Calculated properties

Within PBE+D4, InAlSb2 (space group P-4m2, no. 115) (+0.8% uniaxial strain along [001]) is found to have a volume of 31.9 Å³ per atom.
Within PET-MAD-S 1.6 (machine-learned potential), Ni2GeSi (space group P2_1, no. 4) (+1% biaxial strain in the (001) plane) (remark: doubtful: it relaxed to a cell whose proportions differ from the given one's by over 8%) is found to have a volume of 12.2 Å³ per atom.
ThB12 (space group Fm-3m) (at 2.5 GPa) was studied in DFT (r2SCAN), where its volume equals 8.3 Å³ per atom.
Within DFT-PBE, HfTaNbZrO8 (space group Cmm2) (+3% uniaxial strain along [100]) is found to have a volume of 12.8 Å³ per atom.
PbSi3C4 (space group Cm, no. 8) was studied in DFT-PBEsol, where its volume equals 12.0 Å³ per atom.
cubic SrF2 (space group Fm-3m) was studied in PET-OMat-S (machine-learned potential), where its volume equals 16.8 Å³ per atom. When SrF2 (Fm-3m) is measured, the volume is 16.26 Å³/atom (diffraction).
Within DFT-PBEsol, YCr2B6 (space group Immm, no. 71) is found to have a volume of 9.0 Å³ per atom.
Within DFT (LDA), Sn5Si7 (space group P3m1, no. 156) (+0.8% biaxial strain in the (10-10) plane) is found to have a volume of 25.0 Å³ per atom.